Computed values

## In2PSb [R3m, rhombohedral], at a pressure of 4 GPa
optB86b-vdW results
remark: doubtful
density of states within about 0.2 eV of the Fermi level: 0.038 states/eV per atom

## Y3Sc4N7 [R-3m, rhombohedral], R-3m configuration, 43% heteroatomic pairs
r²SCAN results
hole mass (harmonic mean over directions): 0.367 m_e
energy relative to the R3m order: -1.292 meV/atom

## MgZnO2 [Pmn21, orthorhombic]
HSE06@PBE results
calculated smallest direct gap: 3.659 eV
measured: MgZnO2 (alloy, P63mc): band gap 4.5 eV (film)

## GeSiO4 [F-43m]
AM05 results
formation energy: -1.9 eV/atom